Ga2In2AsP2Sb (P2) (at 1 gigapascals) was studied in PBEsol, where its volume equals 25.0 Å³ per atom.

Al2Ga3AsSb4 (Imm2) (uniaxial [010] strain of +0.75%) was studied in PET-OMat-S (machine-learned potential) (remark: without LO-TO splitting), where its highest optical phonon frequency at Γ equals 331 cm-1.

Measurements on NbN (hexagonal epsilon-NbN, P63/mmc) at ambient pressure find a shear modulus of 200.5 GPa (ceramic, 300 K, ultrasonic interferometry). Measurements on NbN (hexagonal) at ambient pressure find a Young's modulus of 480 GPa. Within PET-OMAD-S (machine-learned potential), δ′-NbN (P6_3/mmc) (at 2.5 gigapascals) is found to have a shear modulus (VRH average) of 175.5 GPa, a Young's modulus (Voigt–Reuss–Hill average) of 441.7 GPa, a stiffness matrix element C11 of 520.1 GPa, a stiffness matrix element C12 of 204.3 GPa, a stiffness matrix element C13 of 187.4 GPa and a stiffness matrix element C33 of 544.9 GPa.

Within r²SCAN+D3(BJ), Pt3SSe2Te3 (P3m1) ([1-100] axis strained by +3%, remaining dimensions unchanged) is found to have an electronic DOS in a window of about ±0.2 eV centered on the Fermi energy of 0.291 states/eV per atom, an E(ε) − E(0) of 10.16 meV/atom and a tension-positive uniaxial stress of 4.741 GPa.